Pd7Al [No. 139], -0.8% equibiaxial strain in (001) / MEAM (force field) / volume: 14.2 Å³/atom
Ba2SnTe3 [No. 15], at 4.5 GPa / DFT-LDA / volume: 34.2 Å³/atom
Cd2STe [No. 123] / DFT (PBEsol) / volume: 23.6 Å³/atom
cubic BaZrO3, -2% equibiaxial strain in (110) / DFT (PBEsol) / volume: 14.2 Å³/atom; vs experiment: unstrained BaZrO3 (Pm-3m): volume 14.73 Å³/atom (diffraction)